Calculated properties

r2SCAN predicts that RbGeF3 [P21/m] has a magnetic moment of 0.00 μB per atom.

an optimally tuned hybrid with spin-orbit coupling gives tetragonal Tl4HgI6 [P4/mnc] a calculated band gap of 2.21 eV.

r2SCAN+rVV10 fit to orders, Monte Carlo predicts that orthorhombic Cs3Mn2GeCl9 [Amm2] (transition: Néel) has a Néel temperature by the fit to orders of 106 K.

r2SCAN+rVV10 gives tetragonal Zn3Ga2Si3N8 [P-4] a volume of 10.4 Å³ per atom.

r2SCAN+rVV10 predicts that tetragonal Zr5RuSn2 [I4/mcm] has a density of 7.60 g/cm³, an energy above competing phases of 76 meV/atom, a cohesive energy of 5.99 eV/atom and a states at Fermi level of 0.84 per eV per atom.

r2SCAN gives orthorhombic CaPa2N4 [Cmcm] a magnetic moment of 0.00 μB per atom.

r2SCAN, averaged at 300 K predicts that monoclinic Sr2VN3 [C2/c] has a mean hole mass of 1.52 mₑ.

r2SCAN predicts that Rh3Te2 [Cmcm] has a volume of 18.0 Å³ per atom. In the lab, it shows a volume of 17.70 Å³/atom (diffraction).

r2SCAN gives Cs7AuC58 [P2/m] a density of 3.19 g/cm³, an energy above competing phases of 22 meV/atom, a cohesive energy of 6.87 eV/atom and a states at Fermi level of 0.25 per eV per atom.

r2SCAN gives trigonal K2SrCu [P-3m1] a resistivity at 300 K of a square wire 8 nm wide in r2SCAN of 25.2 μΩ cm.

r2SCAN predicts that Pt3B [Cm] has a formation energy of -0.23 eV per atom.

HSE06 predicts that monoclinic InTeI [P21/c] has a calculated least direct gap of 2.41 eV.

r2SCAN+rVV10 gives brannerite-type MgV2O6 [C2/m] a formation energy of -2.70 eV per atom. As measured, it has a formation enthalpy of -2208.3 kJ/mol (298 K).

r2SCAN predicts that hexagonal CaAuSb [P63/mmc] has a formation energy of -0.92 eV per atom.

r2SCAN predicts that cubic Cs2BeTiO4 [F-43m] has an energy above competing phases of 44 meV/atom.

r2SCAN gives orthorhombic GaPO4 [Pnma] a volume of 10.8 Å³ per atom. Experiment gives GaPO4 (P3121) a volume of 12.60 Å³/atom (173 K, diffraction).

r2SCAN gives NbNi2Rh [Pmmn] a root-mean-square Fermi velocity of 3.16 10⁵ m/s and a ratio of the highest to the lowest plasma frequency of 1.15.

PBEsol predicts that cubic MoTc2Si [Fm-3m] has a phonon-limited resistivity at 300 K along the best direction of 30.87 μΩ cm, a ratio of the highest to the lowest resistivity by direction of 1.00, a phonon-limited resistivity at 77 K by Ziman's formula of 4.58 μΩ cm, a rise of the phonon-limited resistivity with temperature at 300 K of 0.37 % per K, a Drude lifetime of the electrons at 300 K of 7.3 fs and a plasma energy in PBEsol of 4.65 eV.

r2SCAN+rVV10 gives monoclinic Cs3Sc3Zr2S10 [Cm] a static dielectric constant of 15.2.

G0W0 from r2SCAN predicts that tetragonal MgInGaTe4 [I-4] (start: r²SCAN) has a least direct gap by G0W0 from r2SCAN of 1.81 eV and an excess of the least direct gap over the band gap by G0W0 from r2SCAN of 0.00 eV.

r2SCAN+rVV10 gives hexagonal RbBaScH6 [P-6] a density of 3.66 g/cm³, an energy above competing phases of 49 meV/atom and a cohesive energy of 2.88 eV/atom.

a learned potential, which relaxed it where DFT didn't gives orthorhombic YIr3GaSi [Imma] a volume, as a learned potential alone relaxes it of 16.39 Å³ per atom, a formation energy, as a learned potential alone relaxes it of -0.832 eV per atom and an energy above rivals, as a learned potential alone relaxes it of 26 meV per atom.

r2SCAN predicts that cubic LiLaPd2 [Fm-3m] has a magnetic moment of 0.00 μB per atom.

HSE06 gives monoclinic ordered BiI0.5Br0.5 [C2/m] a calculated band gap of 1.30 eV. When BiI0.5Br0.5 (alloy, C2/m) is measured, the band gap is 0.1 eV (77 K, laser ARPES on cleaved).